DFT results

Task: estimate the mBEEF result for LaAu2ZnSn (space group P4/nmm) (remark: doubtful).
Answer: DOS within ~0.2 eV of E_F 0.292 states/eV per atom

Task: estimate the DFT-PBEsol result for NiCu3Pd4Mn (space group Fmm2, no. 42) (at 4 GPa).
Answer: volume 12.6 Å^3/atom

Task: estimate the DFT-PBEsol result for ZrV2C (space group Cmcm).
Answer: volume 12.5 Å^3/atom

Q: What does BEEF-vdW give for GaPd2 (space group C2/m, no. 12)?
A: The volume is 15.5 Å^3/atom.
Measurements on GaPd2 (Pnma) find a volume of 14.54 Å³/atom (diffraction).

Task: estimate the PET-OMat-S (machine-learned potential) result for Co3AgCu4 (space group Cm) (+2.25% shear strain between [100] and [010]).
Answer: E_strain 0.758 meV atom⁻¹ and σ_shear 0.854 GPa

Q: What does DFT-PBEsol give for Ga4Zn5Cu (space group R-3m, no. 166)?
A: The DOS within ~0.2 eV of E_F is 0.258 states/eV per atom, the elastic stiffness c11 is 117.8 GPa, the elastic stiffness c12 is 70.44 GPa, the elastic stiffness c13 is 59.95 GPa, the elastic stiffness c33 is 91.33 GPa and the elastic stiffness c44 is 14.06 GPa.

Task: estimate the PET-OMat-S (machine-learned potential) result for Ta2Pb (space group I4/mmm) (remark: without LO-TO splitting).
Answer: highest phonon wavenumber at q = 0 (without LO–TO splitting) 157 cm^-1

Q: What does DFT (LDA) give for ZnRhCa2O6 (space group C2/m, no. 12)?
A: The DOS within ~0.2 eV of E_F is 0.704 states/eV per atom, the spin polarization near E_F is -0.16 % and the maximum local spin moment is 0.690 μ_B.

Task: estimate the HISS result for Cr3Se4 (space group P-1).
Answer: maximum local spin moment 3.357 μ_B
Experimentally, Cr3Se4 (C2/m) has an ordered moment of 3 μB (for Cr, 4.2 K, Cr II site).

Q: What does HISS+SOC give for C5H8Te3 (space group C2/c) (at 6 GPa)?
A: The calculated smallest valence-to-conduction band gap at the same k-point is 0.585 eV.

Task: estimate the MACE-MPA-0 (machine-learned potential) result for La2Ni3Pd4 (space group Fmmm) (remark: without LO-TO splitting).
Answer: highest phonon wavenumber at q = 0 (without LO–TO splitting) 203 cm^-1

Task: estimate the PET-OMat-S (machine-learned potential) result for Ca2Hg3Cu2 (space group C2/m).
Answer: wavenumber of the lowest-lying optical phonon at the Brillouin zone centre (negative if imaginary) 38.24 cm^-1